DFT results

Compound & Symmetry & Case & expt. & Theory & Remark & Result \\
\hline
CoPd & P-3m1, No. 164 & - & CoPd (alloy, Fm-3m): ordered moment = 2 μB (for Co, neutron diffuse scattering) & PW91 & not the ground state & density of states within about 0.4 eV of the Fermi level 1.098 states/eV per atom; largest spin moment on one atom 1.838 μB \\
ordered Mo0.75W0.25O2 & P2/m, No. 10 & lattice fixed to that of Nb3WO8 & - & DFT (PBEsol) & - & density of states within about 0.4 eV of the Fermi level 0.445 states/eV per atom \\
Fe4AsPCl2 & P4mm & +2% biaxial strain in the (001) plane & - & PBE+D3(BJ) & - & density of states within about 0.4 eV of the Fermi level 0.681 states/eV per atom; spin polarisation near the Fermi level -11.85 %; largest spin moment on one atom 2.325 μB; mean in-plane stress, positive in tension 2.927 GPa \\
Nb2WO6 & P42/mnm & - & - & r2SCAN meta-GGA & - & density of states within about 0.4 eV of the Fermi level 0.455 states/eV per atom \\
ordered Ta0.5Nb0.5C & Cm, No. 8 & under uniaxial strain of -4.5% in the [100] direction, other dimensions fixed & - & DFT (PBE) & - & density of states within about 0.4 eV of the Fermi level 0.321 states/eV per atom; energy relative to the unstrained cell 42.82 meV/atom; uniaxial stress, positive in tension -27.89 GPa \\
C7NbTa6 & R-3m, No. 166 & at 9 GPa & - & LAK & - & density of states within about 0.4 eV of the Fermi level 0.294 states/eV per atom \\
PtNiGe & Pm & +1.6% biaxial strain in the (010) plane, other dimensions held & - & DFT (PBE) & - & density of states within about 0.4 eV of the Fermi level 0.316 states/eV per atom; energy relative to the unstrained cell 6.900 meV/atom; mean in-plane stress, positive in tension 4.738 GPa \\
NbSe4W & C2/m, No. 12 & +1% (100) biaxial strain & - & r2SCAN meta-GGA & doubtful & density of states within about 0.4 eV of the Fermi level 0.427 states/eV per atom \\
CoNi4Si10 & I4/m, No. 87 & +3% [001]/[100] shear strain & - & DFT (PBEsol) & - & density of states within about 0.4 eV of the Fermi level 0.237 states/eV per atom; energy relative to the unstrained cell 4.165 meV/atom; shear stress 3.276 GPa \\
Bi3S2Sb3Se4 & P3m1, No. 156 & - & - & rev-vdW-DF2 & - & density of states within about 0.4 eV of the Fermi level 0.167 states/eV per atom \\
Mo8N5 & P-4m2 & on the lattice of Ti8N5 & - & DFT-LDA & - & density of states within about 0.4 eV of the Fermi level 0.594 states/eV per atom \\
Bi-I & - & - & - & DFT (PBE) & doubtful & density of states within about 0.4 eV of the Fermi level 0.187 states/eV per atom \\